Calculated properties

formula & space group & case & functional & remark & result & experiment \\
\hline
Pd$_{14}$AuBi & P4/mmm & neutral H at an interstitial site, 32-atom cell & GGA-PBEsol & - & electronic DOS in a window of about ±0.4 eV centered on the Fermi energy 1.300 states/eV per atom & - \\
CaAg$_{4}$Al$_{8}$Si & P4mm & neutral Si-on-Ag antisite (site 2 of 4), 28-atom cell, from the pure elements & SG4 & - & ΔE$_{f}$ 0.1 eV & - \\
Cs$_{2}$CdS$_{2}$ & Ibam & Zn dopant on a Cd site, 1 in 6 & HSE & - & substitution energy E$_{sub}$ -0.3 eV & - \\
Y$_{4}$ScCu$_{5}$(110) surface & P4/mmm & 9.6 Å film & r²SCAN & - & work function φ 3.3 eV & - \\
Mg$_{3}$La$_{4}$Y & P4/mmm & Ba dopant on a La site (13-fold site), 1 in 16 & GGA-PBEsol & - & substitution energy E$_{sub}$ 0.5 eV & - \\
PtAu & P63/mmc & (10-10) surface, 14.5 Å film & HISS & doubtful: it includes the strain energy of another functional's geometry & E$_{surf}$ 1.2 J m-2 & - \\
In3Al2As5 & I-4m2 & neutral As vacancy (next to 2 Al and 2 In), 30-atom cell & r²SCAN & - & mean outward NN displacement Δr around the defect -0.207 Å; maximum atomic displacement in the host lattice 0.556 Å & - \\
BaCuSe$_{2}$ & P4/nmm & - & r²SCAN & - & cell volume per atom 26 Å3/atom & - \\
La$_{5}$YAs$_{6}$(010) surface & C2/m & 6.4 Å film & r²SCAN & - & E$_{surf}$ 1.3 J m-2 & - \\
WAl$_{5}$ & C2/c & Mo dopant on a W site, 1 in 6 & r²SCAN & - & substitution energy E$_{sub}$ -0.5 eV & - \\
uranium dibismuthide(001) surface & P4/nmm & 8.8 Å film & r²SCAN & not the ground state; doubtful: it includes the strain energy of another functional's geometry & E$_{surf}$ 0.4 J m-2 & - \\
Au5Cu & Cmmm & (010) surface, 12.2 Å film & EAM (force field) & - & E$_{surf}$ 1.2 J m-2 & - \\
RhPdGa(110) surface & I4mm & 12.3 Å film & r²SCAN & - & E$_{surf}$ 1.6 J m-2 & - \\
SrAu$_{2}$ZnGa & I$\bar{4}$m2 & In dopant on a Ga site, 1 in 5 & r2SCAN+SOC & - & electronic DOS in a window of about ±0.4 eV centered on the Fermi energy 0.429 states/eV per atom & - \\
orthorhombic germanium monosulfide & Pnma & 2D sheet, 2 layers & DFT-LDA & - & ionization potential (IP) 5.1 eV & GeS (orthorhombic layered, Pnma): ionisation energy 5.74 eV (XPS) \\
PdCuIn$_{4}$(100) surface & I422 & 6.6 Å film & GGA-PBEsol & - & work function φ 4.2 eV & - \\
HfZr$_{2}$TiS$_{8}$ & Cm & neutral Hf-on-Zr antisite (site 2 of 2), 24-atom cell, from the pure elements & DFT-LDA & doubtful: it includes the strain energy of another functional's geometry & ΔE$_{f}$ -0.1 eV & - \\
CaMnCl6 & C2 & sheet, 2 layers & rVV10 & - & CBM depth below vacuum 6.4 eV & - \\
IrNi$_{2}$(001) surface & I4/mmm & 10.3 Å film & r²SCAN & - & mean nearest-neighbour distance 2.483 Å; geometric slab thickness excluding atomic radii 8.468 Å; shortest interatomic distance 2.461 Å & - \\
Ti$_{2}$TaAlC$_{2}$ & P$\bar{3}$m1 & - & PET-OMat-S (machine-learned potential) & - & elastic stiffness coefficient c$_{44}$ 128.9 GPa; ν$_{H}$ 0.206 & - \\
SrIrGe3 & I4mm & neutral Ir vacancy, 25-atom cell, from the pure elements & vdW-DF2 & doubtful: it includes the strain energy of another functional's geometry & ΔE$_{f}$ 1.3 eV & - \\
C54 titanium disilicide & Fddd & Pb dopant on a Si site, 1 in 24 & PET-OMat-S (machine-learned potential) & - & substitution energy E$_{sub}$ 2.5 eV & - \\
PbSnSe$_{2}$(100) surface & P4/nmm & 6.5 Å film & HSE & - & CBM depth below vacuum 3.9 eV & - \\
SnSb$_{2}$Te$_{4}$ & R$\bar{3}$m & - & HSE & - & calculated widest band gap in the vicinity of the Fermi level 0.528 eV; calculated energy of the lowest unoccupied state relative to the highest occupied state 0.528 eV & - \\